Q: What does r2SCAN+rVV10 give for ReSeS (space group P-1)?
A: The cell volume per atom is 19.7 Å³ per atom.

Measurements on Fe2TeO6 (P42/mnm) find a volume of 10.71 Å³/atom (diffraction).
Q: What does r2SCAN+rVV10 give for Fe2TeO6 (space group P42/mnm)?
A: The cell volume per atom is 10.7 Å³ per atom.